## GaAl3N4 (P-43m)
DFT-PBEsol results
V/N: 11 Å³ per atom

## monoclinic Ge8SSe7 (Cm, no. 8), biaxial ε∥ = +0.8%, (001) plane
rev-vdW-DF2 results
V/N: 23 Å³ per atom

## monoclinic Ba2LaTaO6 (C2/m, no. 12)
SevenNet-l3i5 (machine-learned potential) results
V/N: 17 Å³ per atom

## PtNiCu2Al4 (Pmmm), +1% biaxial strain in the (001) plane
DFT-PBEsol results
V/N: 13 Å³ per atom

## tetragonal Cr2OSe (P-4m2, no. 115), FM spin arrangement
DFT (LDA) results
V/N: 15 Å³ per atom

## tetragonal PdAuAg6 (P4/mmm, no. 123), biaxial ε∥ = -1.6%, (001) plane
vdW-DF-cx results
V/N: 17 Å³ per atom

## MoNbSe4 (P-6m2), +0.8% biaxial strain in the (0001) plane
GFN1-xTB (tight binding) results
V/N: 19 Å³ per atom

## tetragonal NaMgAs (P4/nmm, no. 129), ε_[100] = -1%, uniaxial
DFT (r2SCAN) results
V/N: 23 Å³ per atom
observed: unstrained NaMgAs (P4/nmm): volume = 23.18 Å³/atom (diffraction)